Formula & Space group & Case & lab value & Theory & Remark & Net moment [μB per atom] \\
\hline
FeNi2Zn & Pmmm & - & - & PBE & - & 0.9 \\
As$_2$CoO$_{10}$Sn$_2$ & P2$_1$/c & - & - & PBE+U & - & 0.2 \\
Cr2MoN3 & P-62c & - & - & r2SCAN & doubtful & 0.5 \\
Ru2Ni & Fm-3m & on the lattice of Fe2Ni & - & LDA & - & 0.0 \\
WMo2ReS8 & P3m1 & - & - & PBE & - & 0.0 \\
L10 FeNi & P4/mmm & - & Fe0.5Ni0.5 (alloy, Fm-3m): saturation moment per atom 1.69 μB (experimental value quoted from Swartzendruber et al.) & optB88-vdW & - & 1.6 \\
Cr$_2$LaO$_6$Y & R3 & at a pressure of 2.5 GPa & - & PBE & - & 0.0 \\
CuHgMnF6 & P-31c & - & - & r2SCAN & - & 0.4 \\
mercury ferrite (HgFe$_2$O$_4$) & I4$_1$/amd & - & - & r2SCAN & - & 0.0 \\
ordered Cs$_{0.5}$K$_{0.5}$Fe$_2$As$_2$ & Cmmm & uniaxially strained by -2.25% along [100] & - & WC & - & 0.3 \\
MoVS4 & P-3m1 & -0.5% uniaxial strain along [1-100] & - & PBE+D3(BJ) & - & 0.1 \\
Be$_4$NaO$_7$V & P6$_3$mc & - & - & r2SCAN & - & 0.0 \\
Fe$_3$Y & R$\bar{3}$m & - & net moment 1.22 μB/atom (at a low temperature) & PBE & - & 1.4 \\
CuAl2-type chromium diantimonide & - & AFM stacking of FM (110) layers & CrSb2 (I4/mcm): saturation moment per atom 0.4 μB (saturation moment) & WC & - & 0.0 \\
MnPtTe$_2$ & Pmma & uniaxially strained by +1% along [100] & - & r2SCAN & doubtful: it relaxed to a cell whose proportions differ from the given one's by over 8% & 1.1 \\
vanadium dioxide (VO$_2$) & I4/mmm & - & - & r2SCAN & - & 0.3 \\
Fe3Co2Ni & Cmmm & on the lattice of Fe3Co2Pd & - & revPBE & - & 2.1 \\
Co$_3$Cu$_3$Fe$_2$ & P4mm & - & - & PBE+D2 & - & 1.3 \\
Sr2VSnS6 & P-3m1 & at 1.5 GPa & - & PBEsol & - & 0.1 \\
Mn$_2$OS & P2$_1$/m & -0.8% biaxial strain parallel to (100) & - & PBEsol & - & 0.0 \\
BaNiWSnO6 & F-43m, No. 216 & - & - & PBEsol & - & 0.2 \\
B2 NiMn & Pm-3m & - & - & PBE & - & 2.2 \\
Sr2TiCrTe6 & P-3m1 & - & - & PBE & - & 0.3 \\
Fe$_4$HfSi$_2$ & P4$_2$/mnm & - & - & PBE & - & 0.5 \\
Li$_2$MnO$_8$V$_3$ & R3m & under uniaxial strain of -1.5% in the [0001] direction, other dimensions fixed & - & PBE & - & 0.6 \\
MnCo & Amm2 & - & - & PBEsol & - & 0.0 \\
half-Heusler IrMnSb & - & uniaxially strained by -2.4% along [001] & unstrained IrMnSb (C1_b half-Heusler, F-43m): saturation moment per atom 1.27 μB & TPSS & - & 1.0 \\
Mn$_2$O$_4$S & P2/c & at the lattice parameters of Zn$_2$SO$_4$ & - & PBE & - & 1.4 \\
Ni$_3$Pt & C2/m & - & Ni0.75Pt0.25 (alloy): saturation moment per atom 0.44 μB & PBE & - & 0.6 \\
Ni$_2$OSe & P4/mmm & at a pressure of 5 GPa & - & PBEsol & doubtful & 0.0 \\
ordered MnSe$_{0.25}$Te$_{0.75}$ & P4mm & +1% (001) biaxial strain, out-of-plane dimension fixed & - & PBE & - & 0.0 \\
cubic strontium nickel molybdate & - & +2% (001) biaxial strain, out-of-plane dimension fixed & - & PBEsol & - & 0.2 \\